| compound | symmetry | functional | result | experiment |
|---|---|---|---|---|
| BaLa₂In₂Se₇ | Pbam | MS2 | volume 27.6 A^3/atom | - |
| monoclinic MoO₂ | - | DFT-PBEsol | unit-cell edge length a 5.528 Å; b-axis length 4.856 Å; unit cell dimension c 5.615 Å; β angle 120.33 degrees | a = 5.618, b = 4.867, c = 5.637 Å (monoclinic, powder XRD, on the paper's own axes) |
| Cs₂ZnGe₃Te₈ | P2₁2₁2₁ | HSE06+D3 | unit-cell edge length a 8.050 Å; b-axis length 12.743 Å; unit cell dimension c 18.517 Å | a = 8.134, b = 13.114, c = 18.826 Å (293 K, diffraction, on the paper's own axes) |
| tetragonal Mo₂N | - | vdW-DF2 | Mo spin moment 0.00 μ_B | - |